Calculated properties

Q: What does PET-MAD-S 1.6 (machine-learned potential) give for Hf2Ge (I4/mcm)?
A: The volume is 19.1 Å³ per atom.

Task: estimate the PET-OMat-S (machine-learned potential) result for Nb2CN (R-3m) (+0.75% equibiaxial strain in (10-10)).
Answer: volume 11.4 Å³ per atom

Q: What does PET-OMat-S (machine-learned potential) give for TiAu2 (I4/mmm)?
A: The volume is 17.1 Å³ per atom.
In the lab, it shows a volume of 16.74 Å³/atom (diffraction).

Q: What does SevenNet-0+D3(BJ) (machine-learned potential) give for CdZn5Te6 (Amm2) (remark: doubtful: it relaxed to a cell whose proportions differ from the given one's by over 8%)?
A: The volume is 33.6 Å³ per atom.

Task: estimate the PBEsol result for ZrClF (P6_3/mmc).
Answer: volume 22.2 Å³ per atom

Task: estimate the PBEsol result for Pb2SnNb3O9 (P4/mmm).
Answer: volume 13.1 Å³ per atom

Task: estimate the PBEsol result for Pb2ZnSe3 (P3m1).
Answer: volume 31.3 Å³ per atom

Task: estimate the PET-OMAD-S (machine-learned potential) result for Rb4Si2GeCS2 (Cm) (+2.4% [100] uniaxial strain).
Answer: volume 27.5 Å³ per atom

Q: What does PBE give for Ga2Al2NP3 (P1)?
A: The volume is 17.9 Å³ per atom.

Task: estimate the WC result for Heusler LiPd2Ge.
Answer: volume 13.7 Å³ per atom

Q: What does r²SCAN give for HfTaC2 (P4/mmm)?
A: The volume is 11.8 Å³ per atom.

Q: What does PET-OMat-S (machine-learned potential) give for silver (Ag)?
A: The volume is 17.9 Å³ per atom.
Experiment gives it a volume of 17.06 Å³/atom (diffraction).

Q: What does EAM (force field) give for hcp copper?
A: The volume is 12.0 Å³ per atom.
Experimentally, Cu (Fm-3m) has a volume of 11.81 Å³/atom (diffraction).

Q: What does PBE give for aluminum nitride (AlN)?
A: The volume is 10.6 Å³ per atom.
Experiment gives it a volume of 10.43 Å³/atom (diffraction).

Task: estimate the PBEsol result for Al4PSb3 (Pmm2).
Answer: volume 26.8 Å³ per atom

Task: estimate the PET-MAD-S 1.6 (machine-learned potential) result for Ir2GeSi (P21) (+0.75% biaxial strain in the (001) plane).
Answer: volume 14.1 Å³ per atom

Task: estimate the PBE+U result for CsGdF4 (Pnma).
Answer: volume 17.3 Å³ per atom

Task: estimate the PET-OMat-S (machine-learned potential) result for HfZrSi3 (Cc) (-2.4% equibiaxial strain in (001)).
Answer: volume 16.2 Å³ per atom

Task: estimate the SevenNet-l3i5 (machine-learned potential) result for Sb2Ga2P3Cl3 (Pmm2).
Answer: volume 24.0 Å³ per atom

Task: estimate the PBE result for Mo3CoBC2 (Cmcm).
Answer: volume 10.0 Å³ per atom

Task: estimate the r²SCAN result for rock-salt NaCl (Fm-3m) (at 2 GPa).
Answer: volume 20.5 Å³ per atom
Experiment gives NaCl (Fm-3m) at ambient pressure a volume of 21.99 Å³/atom (293 K, diffraction).

Task: estimate the PBEsol result for YAl4N5 (I4/mmm).
Answer: volume 9.9 Å³ per atom

Task: estimate the MACE-MPA-0 (machine-learned potential) result for ScAlO3 (Imma).
Answer: volume 9.7 Å³ per atom
Experiment gives ScAlO3 (Pnma) a volume of 9.30 Å³/atom (293 K, diffraction).

Task: estimate the GFN1-xTB (tight binding) result for Ga2AlAs3 (P3m1).
Answer: volume 23.2 Å³ per atom